At the DFT-r2SCAN level, tetragonal manganese sulfide (MnS) (space group P4/nmm) (under 2 GPa) shows a magnetic moment of 0.7 μB per atom.
At the CHGNet 0.3.0 (machine-learned potential) level, tetragonal MnFeCo₃Ni₃ (space group P4mm) (uniaxially strained by +4.5% along [001], zero transverse strain) shows an energy relative to the unstrained cell of 6.949 meV/atom and a uniaxial stress, positive in tension of 4.496 GPa.
At the PET-OMAD-S (machine-learned potential) level, cubic Si₃C₅ (space group P4̄3m) (remark: without LO-TO splitting) shows a highest zone-center phonon of 911 cm⁻¹.
At the PBE+D3(BJ) level, β-tin nitride (remark: doubtful: it includes the strain energy of another functional's geometry) shows a formation energy of 0.2 eV per atom.
In experiments on LiCl (Fm-3m), the volume is 17.00 Å³/atom (diffraction). According to rSCAN, rock-salt lithium chloride has a volume of 17 Å³ per atom.
According to DFT-PBEsol, trigonal MgZn₂Te₃ (space group P3m1) has a density of 5.012 g/cm³, a mean distance to the nearest neighbour of 2.653 Å, a lattice constant a of 4.366 Å, a lattice constant c of 10.80 Å and a mean distance from the Te site to its 4 nearest neighbours of 2.683 Å.
According to DFT-PBEsol, tetragonal CoNi₂Al₃ (space group P4/mmm) (applied [100]–[001] shear of +4.5%) has a mean distance to the nearest neighbour of 2.433 Å, a shortest distance from Ni to its first shell of neighbours of 2.438 Å and a longest distance from Ni to its first shell of neighbours of 2.523 Å.
According to r²SCAN+SOC, Hf2ZrTiSi4 (space group Pm) (remark: doubtful: it includes the strain energy of another functional's geometry) has a formation energy of -0.9 eV per atom.